According to SevenNet-0 (machine-learned potential), ordered CsPbI₁.₅Cl₀.₅Br in Fmmm, orthorhombic has a ΔH_f of -1.31 eV atom⁻¹.

According to SCAN, ordered Hf₀.₂₅Zr₀.₇₅N in Pmmm, orthorhombic (remark: doubtful: it includes the strain energy of another functional's geometry) has a ΔH_f of -1.99 eV atom⁻¹.

At the PBEsol level, Mg3ZnSO3 in Amm2 shows a ΔH_f of -1.97 eV atom⁻¹.

At the PBE level, Mo₆C₅ in C2/m, monoclinic shows a ΔH_f of -0.02 eV atom⁻¹.

According to PBEsol, ordered Hf₀.₂₅Ti₀.₇₅SO in Cmmm, orthorhombic (remark: doubtful: it includes the strain energy of another functional's geometry) has a ΔH_f of -2.11 eV atom⁻¹.

At the r²SCAN level, Ti₃InO₆ in R3, rhombohedral (remark: doubtful: it includes the strain energy of another functional's geometry) shows a ΔH_f of -2.75 eV atom⁻¹.

At the PET-OMAD-S (machine-learned potential) level, a 2D sheet of SnZnSSe in R3m, rhombohedral (1 layer) (remark: doubtful: it includes the strain energy of another functional's geometry) shows a ΔH_f of -0.43 eV atom⁻¹.

According to PBEsol+D3(BJ), Ga₂SbBi in I4̄2d, tetragonal (remark: doubtful: it includes the strain energy of another functional's geometry) has a ΔH_f of 0.04 eV atom⁻¹.

At the PBEsol level, lithium hexafluoroplatinate(IV) in P4₂/mnm, tetragonal shows a ΔH_f of -2.15 eV atom⁻¹.

At the SevenNet-l3i5 (machine-learned potential) level, a sheet of Sb4Se3Te3 in C2/m (1 layer) (remark: doubtful: it includes the strain energy of another functional's geometry) shows a ΔH_f of -0.19 eV atom⁻¹.

In the lab, Zr2Ni (I4/mcm) shows a formation enthalpy of -0.3234 eV/atom (298 K, direct synthesis calorimetry). At the PBE level, C16 Zr₂Ni in I4/mcm, tetragonal shows a ΔH_f of -0.34 eV atom⁻¹.

According to PBEsol, ordered In₀.₂Al₀.₂Ga₀.₆Sb in Pm, monoclinic has a ΔH_f of -0.09 eV atom⁻¹.

According to PBE, BaSiN₂ in Cmce, orthorhombic has a ΔH_f of -1.13 eV atom⁻¹.

At the PET-OMat-S (machine-learned potential) level, PdAuSn₂ in P3̄m1, trigonal shows a ΔH_f of -0.36 eV atom⁻¹.

According to PET-MAD-S 1.6 (machine-learned potential), TaSSe in P2₁/m, monoclinic (remark: doubtful: it includes the strain energy of another functional's geometry) has a ΔH_f of -1.04 eV atom⁻¹.

At the PBE level, Mg₂AgCuAs₂ in P4̄m2, tetragonal shows a ΔH_f of -0.30 eV atom⁻¹.

At the revPBE level, ordered Ga₀.₅Al₀.₅P₀.₅Sb₀.₅ in R3m, rhombohedral (remark: doubtful: it includes the strain energy of another functional's geometry) shows a ΔH_f of -0.24 eV atom⁻¹.

According to PET-OMat-S (machine-learned potential), BeZnSTe in Cm, monoclinic has a ΔH_f of -0.61 eV atom⁻¹.

According to PBE, Cs₂CdCl₃F in I4mm, tetragonal has a ΔH_f of -1.84 eV atom⁻¹.

At the PET-OMat-S (machine-learned potential) level, a sheet of alpha-TiCl3 in R-3 (1 layer) (remark: doubtful: it includes the strain energy of another functional's geometry) shows a ΔH_f of -1.81 eV atom⁻¹.

Measurements on NiBr2 (R-3m) find a formation enthalpy of -212.1 kJ/mol (298 K). According to LDA, NiBr2 in R-3m (remark: doubtful: it includes the strain energy of another functional's geometry) has a ΔH_f of -0.57 eV atom⁻¹.

In experiments on AlN (P63mc), the formation enthalpy is -76.5 kcal/mol (298 K). At the PBE level, wurtzite AlN in P63mc (remark: doubtful: it includes the strain energy of another functional's geometry) shows a ΔH_f of -1.34 eV atom⁻¹.

In experiments on NiSb2 (Pnnm), the formation enthalpy is -74.1 kJ/mol (ε). At the PBEsol level, marcasite-type nickel diantimonide shows a ΔH_f of -0.23 eV atom⁻¹.

According to LDA, LiCu₂Sn in P6₃/mmc, hexagonal has a ΔH_f of -0.23 eV atom⁻¹.

At the optB86b-vdW level, a sheet of alpha-SnSe in Pnma (1 layer) shows a ΔH_f of -0.33 eV atom⁻¹.

According to LDA, ordered Mg₀.₂Zn₀.₈S₀.₂Se₀.₈ in R3m, rhombohedral (remark: doubtful: it includes the strain energy of another functional's geometry) has a ΔH_f of -0.79 eV atom⁻¹.

According to r²SCAN, K₃AgSe₂O₈ in P3̄m1, trigonal (remark: doubtful: it includes the strain energy of another functional's geometry) has a ΔH_f of -1.25 eV atom⁻¹.

At the LDA level, Sn₃Ge₃SeS₂Te₃ in Cm, monoclinic shows a ΔH_f of -0.34 eV atom⁻¹.

According to PBE+D3, InGaAl₄P₆ in C222, orthorhombic (remark: doubtful: it includes the strain energy of another functional's geometry) has a ΔH_f of -0.56 eV atom⁻¹.

According to LDA, ordered Hf₀.₂₅Ti₀.₇₅ in P4/mmm, tetragonal (remark: doubtful: it includes the strain energy of another functional's geometry) has a ΔH_f of 0.12 eV atom⁻¹.

At the r²SCAN level, Nb4AsP3 in C2 shows a ΔH_f of -1.02 eV atom⁻¹.

At the MACE-MPA-0 (machine-learned potential) level, GaAlAs2 in Cm shows a ΔH_f of -0.42 eV atom⁻¹.